Experiment gives unstrained FeAl (Pm-3m) a band gap of 0 eV (metallic, no gap). Within HSE06, B2 FeAl (+2% uniaxial strain along [110]) is found to have a theoretical band gap of 0.0 eV.
intermetallic RhCo$_{3}$Ni$_{2}$Pt$_{6}$ (I4/mmm) was studied in HISS (remark: doubtful: the cell isn't fully relaxed), where its theoretical band gap equals 0.0 eV.
When unstrained InSe (P63/mmc) is measured, the band gap is 1.27 eV (300 K, optical absorption). Within PBEsol0, beta-InSe (P63/mmc) (-2% biaxial strain in the (0001) plane) is found to have a theoretical band gap of 2.1 eV.
Within WC, CsSr$_{2}$BiO$_{5}$ (cesium strontium bismuth oxide) (Immm) is found to have a theoretical band gap of 1.4 eV.
Mn$_{2}$RhSe$_{4}$ (manganese rhodium selenide) (C2/m) (spins 120° spiral) was studied in HSE06, where its theoretical band gap equals 0.0 eV.
Sr$_{2}$ZrTaO$_{6}$ (strontium zirconium tantalum oxide) (Fm-3m) (-1.5% uniaxial strain along [110], other dimensions held) was studied in HSE06, where its theoretical band gap equals 0.0 eV.
Experimentally, unstrained Ba3V2O8 (R-3m) has a band gap of 3.57 eV (powder, UV-vis diffuse reflectance). Within HSE06, Ba3V2O8 (R-3m) (-2% biaxial strain in the (0001) plane) is found to have a theoretical band gap of 5.5 eV.
Within HSE06+D3(BJ), C$_{3}$H$_{6}$N$_{10}$O$_{3}$ (P1) (at 2 GPa) is found to have a theoretical band gap of 2.2 eV.